M'-LuTaO$_{4}$, +2% biaxial strain in the (100) plane, other dimensions held by HSE06 => calculated smallest direct gap 6.038 eV
AuGaSe2 [P-4m2] by PBEsol => calculated band gap 0.0 eV
La2AuCu [Pmc21] by r2SCAN+D3(BJ) => formation energy -0.5 eV per atom
Au$_{4}$Ni [#139] by HISS => density of states within about 0.2 eV of the Fermi level 0.258 states/eV per atom
Ba$_{2}$ZnSO$_{6}$ [#166] by r2SCAN => volume 12 Å³ per atom
LaRuMnSi2 [I-4m2] by r2SCAN => density of states within about 0.4 eV of the Fermi level 0.381 states/eV per atom, spin polarisation near the Fermi level 18.96 %, largest spin moment on one atom 3.223 μB
GeO [#64] by LDA => hole mass (harmonic mean over directions) 1.008 m_e
HfTa$_{3}$Si$_{2}$C$_{6}$ [#156] by PBEsol => formation energy 0.0 eV per atom
ScLaAl$_{2}$O$_{6}$ [#164] by SevenNet-l3i5+D3(BJ) (machine-learned potential) => formation energy -3.2 eV per atom
WMn$_{2}$Ge [#123], +0.75% biaxial strain in the (001) plane by r2SCAN => reflectance at 589 nm 63.29 %, refractive index at 589 nm 4.723, extinction coefficient at 589 nm 4.325, refractive index at 193 nm 1.600, extinction coefficient at 193 nm 2.968
Zn<sub>2</sub>AuEuGe [I4mm, tetragonal] by PBEsol => lowest optical phonon at the zone centre (negative if imaginary) 63.04 cm⁻¹
PdFe8Pt [Cmmm] by r2SCAN (remark: doubtful: it includes the strain energy of another functional's geometry) => formation energy 0.0 eV per atom
Ag$_{2}$HgSnS$_{2}$Se$_{2}$ [#8] by TM => energy relative to the Fmm2 order -1.699 meV/atom
CaSmCrO$_{4}$ [#36] by PBE+U => volume 13 Å³ per atom
Y$_{3}$Ni$_{2}$MnAl$_{3}$ [#189] by PBEsol => density of states within about 0.2 eV of the Fermi level 0.739 states/eV per atom, spin polarisation near the Fermi level 12.87 %, largest spin moment on one atom 2.562 μB
W$_{6}$Cu$_{7}$ [#166] by r2SCAN => density of states within about 0.4 eV of the Fermi level 0.667 states/eV per atom, shear modulus (Hill average) 82.02 GPa, Young's modulus (Hill average) 222.5 GPa, elastic constant C11 352.2 GPa, elastic constant C12 247.0 GPa, elastic constant C13 168.0 GPa
FeCoNi$_{6}$B$_{4}$ [#38], at 4 GPa by r2SCAN => longest distance from B to its first shell of neighbours 2.179 Å, change in volume -1.507 %
Al6C3N2 [R-3m], -0.5% uniaxial strain along [1-100] by r2SCAN => volume 11 Å³ per atom; vs lab value: unstrained Al6C3N2 (R-3m): volume 11.08 Å³/atom (diffraction)
Ta$_{3}$Pd$_{2}$PtIn$_{3}$ [#189] by HSE06 => volume 18 Å³ per atom
YPt$_{2}$Sn [#194], +3% uniaxial strain along [1-100] by LAK => density of states within about 0.2 eV of the Fermi level 0.415 states/eV per atom
Na$_{2}$UO$_{4}$ [#65] by HSE06 => lowest optical phonon at the zone centre (negative if imaginary) 71.99 cm⁻¹
Pt2Si3 [P63/mmc] by r2SCAN => volume 16 Å³ per atom
N [#167] by r2SCAN+D3(BJ) (remark: doubtful: two programs disagree under rev-vdW-DF2) => volume 19 Å³ per atom
BaCaRuBO$_{6}$ [#216] by r2SCAN (remark: not the ground state) => magnetic moment 0.3 μB per atom